Calculated properties

Experimentally, ZnMoO4 (P2/c) has a highest zone-centre phonon of 878 cm⁻¹ (powder, FT-Raman). PET-OMAD-S (machine-learned potential) predicts that ZnMoO<sub>4</sub> (zinc molybdenum oxide) (P2<sub>1</sub>/c) (remark: without LO-TO splitting) has a highest zone-center phonon of 988 cm-1.
r²SCAN predicts that SrB<sub>2</sub>PtO<sub>6</sub> (R-3) (+2% (11-20) biaxial strain) (remark: without LO-TO splitting) has a highest zone-center phonon of 1270 cm-1.
HSE06 predicts that Zr<sub>2</sub>Ni<sub>2</sub>Sn (Cmmm) (-0.75% (010) biaxial strain) (remark: without LO-TO splitting) has a highest zone-center phonon of 255 cm-1.
PET-MAD-S 1.6 (machine-learned potential) gives α-ThSi2-type lanthanum disilicide (I4<sub>1</sub>/amd) (remark: without LO-TO splitting) a highest zone-center phonon of 394 cm-1.